SevenNet-0 (machine-learned potential) run on monoclinic WSnGe₂O₈ (space group P2/m) finished: B0 = 205 GPa
Stillinger-Weber (force field) run on Hg2STe (space group P3m1) finished: B0 = 51 GPa
SevenNet-l3i5 (machine-learned potential) run on rhombohedral HfTi₃TaN₅ (space group R3m) finished: B0 = 268 GPa
PBEsol+D3(BJ)-ATM run on tetragonal ZrGeO₄ (space group I4̄m2) finished: B0 = 185 GPa [experiment: ZrGeO4 (I41/a): bulk modulus = 238 GPa (high-pressure angle-dispersive powder X-ray diffraction)]